Benchmark for C2H4CdCl2N4 (P21/c)

### Volume
| source | value | notes |
|---|---|---|
| r²SCAN+rVV10 | 12.19 Å³/atom | calculated |
| lab | 12.61 Å³/atom | 298 K, diffraction |